Benchmark for PbZnP2O7 (P21/c)

Volume
- lab: 12.38 Å³/atom (diffraction)
- calculated, r²SCAN: 12.93 Å³/atom